{"formula": "CaMgAu₂", "sg": "C2/m", "xc": "r2SCAN", "volume [Å³ per atom]": 22.0}
{"formula": "4H(a)-TaSe₂", "case": "-1% biaxial strain parallel to (0001)", "xc": "r2SCAN+D3(BJ)", "lattice constant a [Å]": 3.413, "lattice constant c [Å]": 25.76, "density [g/cm³]": 8.659, "mean distance to the nearest neighbour [Å]": 2.583, "shortest distance from Se to its first shell of neighbours [Å]": 2.581, "longest distance from Se to its first shell of neighbours [Å]": 2.585, "measured": "unstrained TaSe2 (4Ha, P-6m2): a = 3.43 Å, density = 8.665 g/cm³"}
{"formula": "HfS₃", "sg": "P2₁/m", "case": "strained +3.6% in shear between [100] and [010]", "xc": "rVV10", "lowest optical phonon at the zone centre (negative if imaginary) [cm⁻¹]": 67.62}
{"formula": "TiIrRhCd", "sg": "I-4m2", "case": "lattice parameters set to TiIrRhIn values", "xc": "PBEsol", "remark": "without LO-TO splitting", "highest zone-center phonon frequency [cm⁻¹]": 224}
{"formula": "Ru₂CuPtO₈", "sg": "Immm", "xc": "PET-OMat-S (machine-learned potential)", "remark": "without LO-TO splitting", "highest zone-center phonon frequency [cm⁻¹]": 700}
{"formula": "PbSnSe₂", "sg": "P4/mmm", "case": "+1.6% biaxial strain parallel to (001)", "xc": "LDA", "remark": "without LO-TO splitting", "highest zone-center phonon frequency [cm⁻¹]": 107}
{"formula": "HfIrCuAl", "sg": "F-43m", "xc": "HISS", "lowest optical phonon at the zone centre (negative if imaginary) [cm⁻¹]": 96.24}
{"formula": "Ba₄SbTe₂Cl", "sg": "I4/mmm", "xc": "vdW-DF-cx", "formation energy [eV per atom]": -1.89}
{"formula": "TiMoRuPt", "sg": "Pmmm", "xc": "PET-MAD-S 1.6 (machine-learned potential)", "formation energy [eV per atom]": -0.45}
{"formula": "NaCl-type GaTe", "xc": "optPBE-vdW", "remark": "without LO-TO splitting", "highest zone-center phonon frequency [cm⁻¹]": 67, "measured": "GaTe (C2/m): highest zone-centre phonon = 284 cm⁻¹ (Raman scattering)"}
{"formula": "Cu₂SnSiO₆", "sg": "Pmm2", "case": "strained +1.5% in shear between [100] and [010]", "xc": "PBEsol", "remark": "not the ground state; doubtful: it relaxed to a cell whose proportions differ from the given one's by over 8%", "largest spin moment on one atom [μB]": 0.608, "energy relative to the unstrained cell [meV/atom]": 0.208, "shear stress [GPa]": 0.370}
{"formula": "LaY₃P₄", "sg": "Pm-3m", "xc": "PET-OMAD-S (machine-learned potential)", "transverse speed of sound in a polycrystal [km/s]": 3.068, "elastic Debye temperature [K]": 356.1}